AgBiO2 [R-3m], +0.5% biaxial strain in the (0001) plane by GGA-PBE → average volume per atom 19.1 Å3/atom
Ge7Si5 [C2] by PET-MAD-S 1.6 (machine-learned potential) → average volume per atom 21.6 Å3/atom
ordered In0.5Al0.5Sb [P-4m2], -2.25% biaxial strain in the (001) plane by GGA-PBEsol → average volume per atom 30.8 Å3/atom
NiAg3 [I4/mmm] by MACE-MPA-0 (machine-learned potential) → average volume per atom 16.2 Å3/atom
Ga3Al3NSb5 [Pmm2] by GGA-PBE → average volume per atom 26.4 Å3/atom
rock-salt CdS [Fm-3m], started as Pmmn by PBE+D3(BJ) → average volume per atom 20.0 Å3/atom; vs experiment: CdS (F-43m): volume = 24.81 Å³/atom (diffraction)
Mg5ZnO6 [C2/m], -0.75% biaxial strain in the (010) plane by GGA-PBE → average volume per atom 9.6 Å3/atom
NbVO4 [I41md] by SevenNet-0 (machine-learned potential) → average volume per atom 11.7 Å3/atom